Computed values

Crystal  Space group  Case  Method  Cell volume per atom [Å³/atom]  expt.
IrPbPAs  P3m1  -  PET-OMat-S (machine-learned potential)  24.7  -
SrCo2O3 (strontium cobalt oxide)  Cmmm  AFM, alternating (001) planes  PBE  13.5  -
Pb2HfTiO6 (lead hafnium titanium oxide)  P4/mmm  input space group Pmmm, No. 47  MACE-MPA-0 (machine-learned potential)  13.5  -
AlBN2  P-4m2  (100) plane strained biaxially by +1%  PBE  8.3  -
Sr2H2ClBr  P4mm  -  rev-vdW-DF2  20.6  -
Hf3NbN4 (hafnium niobium nitride)  C2/m  (010) plane strained biaxially by +1.2%  PBE  11.8  -
Hf3BC2  I4/mmm  under 16 GPa pressure  PET-MAD-S 1.6 (machine-learned potential)  12.0  -
bismuth oxysulfide (Bi2O2S)  I4/mmm  -  PBE  18.2  -
Rh4NiGa2Sb (rhodium nickel gallium antimonide)  Pbam  -  PBE  14.8  -
RuCoNi2Si8 (ruthenium cobalt nickel silicide)  P4mm  (001) plane strained biaxially by +1%  PET-OMat-S (machine-learned potential)  13.7  -
Sr2PbZrO6 (strontium lead zirconium oxide)  Fm-3m  under 5 GPa pressure  PBEsol  14.1  -
FeCo7  Cmm2  -2% uniaxial strain along [010]  PBE  10.8  -
delta2-molybdenum mononitride  -  -  AM05  9.7  MoN (P63mc): volume = 10.01 Å³/atom (diffraction)
Hg2STe  P-4m2  -  PBEsol  29.9  -
GaIn3N4 (gallium indium nitride)  Pm  -  PBE  14.9  -
Li6MgO4 (lithium magnesium oxide)  P6_3mc  -  MACE-MPA-0 (machine-learned potential)  9.4  -
KAgI2  P-3m1  -  PBEsol  33.7  -
rock-salt InAs  Fm-3m  -0.8% biaxial strain in the (111) plane  GFN1-xTB (tight binding)  19.5  unstrained InAs (F-43m): volume = 27.79 Å³/atom (diffraction)
Zn2SeTe  P3m1  -1.2% uniaxial strain along [0001]  Stillinger-Weber (force field)  25.4  -
Co4SO7  I-4m2  -  PBE+U  11.5  -
Hg4S3Se  Pm  -  PET-OMat-S (machine-learned potential)  27.9  -
W3MoS2Se6  Pm  +1.5% uniaxial strain along [010]  MACE-MPA-0+D3(BJ) (machine-learned potential)  20.2  -
ZrHfSe4 (zirconium hafnium selenide)  P-4m2  under 0.5 GPa pressure  PBE  24.0  -
Li2GeWSe6  R3  -  PET-MAD-S 1.6 (machine-learned potential)  22.1  -